Computed values

## rhombohedral Sr2CuO2Cl (R-3m)
r2SCAN+U+rVV10 results
volume: 21 Å³ per atom
measured: Sr2CuO2Cl (P3121): volume 21.34 Å³/atom (diffraction)

## orthorhombic Sc5Al2O2 (Imma)
r2SCAN results
volume: 18 Å³ per atom

## orthorhombic GdPd (Cmcm)
r2SCAN results
volume: 23 Å³ per atom
measured: volume 22.41 Å³/atom (diffraction)

## tetragonal BaLa2MnS5 (I4/mcm)
r2SCAN results
volume: 25 Å³ per atom
measured: volume 24.40 Å³/atom (diffraction)

## rhombohedral BiSb3Te6 (R3m)
optB86b-vdW results
volume: 33 Å³ per atom

## orthorhombic La3Rh4Ge4 (Immm)
PBEsol results
volume: 20 Å³ per atom

## hexagonal La5Ge3 (P6_3/mcm)
r2SCAN results
volume: 31 Å³ per atom

## hexagonal Zn7Al (P-6m2)
r2SCAN+rVV10 results
volume: 15 Å³ per atom

## trigonal Pb2Bi2Se4S (P-3m1)
HSE06+D3 results
volume: 27 Å³ per atom

## Sc2NiP (Amm2)
r2SCAN results
volume: 17 Å³ per atom

## hexagonal NbN (P-62m)
r2SCAN results
volume: 11 Å³ per atom
measured: NbN (Fm-3m): volume 10.47 Å³/atom (diffraction)

## Sr4Ta6O19 (I23)
r2SCAN+rVV10 results
volume: 14 Å³ per atom

## cubic Rb2MnCl6 (Fm-3m)
r2SCAN results
volume: 27 Å³ per atom
measured: volume 26.45 Å³/atom (diffraction)

## tetragonal In2SnO5 (I4_1/amd)
r2SCAN results
volume: 15 Å³ per atom

## tetragonal Cu4TiS4 (I-42m)
HSE06 results
volume: 18 Å³ per atom

## orthorhombic BiCu3S4 (Pmn2_1)
r2SCAN results
volume: 20 Å³ per atom

## monoclinic HgZrS2 (C2/m)
r2SCAN+rVV10 results
volume: 25 Å³ per atom

## hexagonal YHfCoAs2 (P6_3mc)
r2SCAN results
volume: 19 Å³ per atom

## rhombohedral KLaO2 (R-3m)
r2SCANh results
volume: 19 Å³ per atom
measured: volume 18.49 Å³/atom (diffraction)

## monoclinic K5Bi2As2 (C2/m)
r2SCAN+rVV10 results
volume: 37 Å³ per atom

## hexagonal PtAg (P-6m2)
r2SCAN results
volume: 16 Å³ per atom

## rhombohedral SrZrP2 (R-3m)
HSEsol results
volume: 22 Å³ per atom

## orthorhombic Ba2ZnAs2 (Ibam)
r2SCAN results
volume: 31 Å³ per atom
measured: volume 30.14 Å³/atom (200 K, diffraction)

## monoclinic KSb (P2_1/c)
r2SCAN results
volume: 39 Å³ per atom
measured: volume 37.95 Å³/atom (diffraction)

## orthorhombic Ag6ZnIn2 (Cmcm)
r2SCAN results
volume: 18 Å³ per atom

## BaAl2Te4 (P4/nbm)
r2SCAN+rVV10 results
volume: 35 Å³ per atom
measured: volume 34.77 Å³/atom (diffraction)

## Cd3PI3 (Pm)
r2SCAN results
volume: 37 Å³ per atom

## tetragonal Nb2Sn (I4/mmm)
r2SCAN results
volume: 19 Å³ per atom

## AuScSe2 (R-3m)
r2SCAN results
volume: 26 Å³ per atom

## SrMg4Pd (Pmma)
r2SCAN results
volume: 25 Å³ per atom

## monoclinic SrLaO2(O2) (Cm)
r2SCAN results
volume: 17 Å³ per atom

## cubic Ti2ReRh (Fm-3m)
r2SCAN results
volume: 15 Å³ per atom